Computed values

Task: estimate the HSE result for a Co_Cu center in monoclinic copper(II) metasilicate [P21/m] (1-in-6 replacement) (remark: not the ground state).
Answer: calculated largest energy gap near the Fermi level 3.457 eV, calculated HOMO-LUMO gap 3.457 eV, net spin magnetisation per cell 8 Bohr magnetons and largest on-site spin moment 2.717 Bohr magnetons
Experiment gives undoped CuSiO3 (dehydrated dioptase, R-3) a band gap of 3.52 eV (powder, 300 K, UV-VIS reflectance).

Task: estimate the GGA-PBEsol result for Ru substituting for Fe in Sr3CaFe4O12 [P4/mmm] (1 in 8) (remark: doubtful).
Answer: ΔE_sub 1.3 eV

Q: What does HSE give for a V_P^0 center in cubic CaPtP [P213] (supercell size: 24 atoms, reference: pure elements) (remark: doubtful: it includes the strain energy of another functional's geometry)?
A: The formation energy E_f is 3.0 eV.

Q: What does HISS give for a (100) surface slab of Ca2Cu2Ga (around 8 angstroms thick, outermost calcium swapped out for barium)?
A: The density of states N(E) averaged over approximately EF ± 0.2 eV is 0.470 states/eV per atom.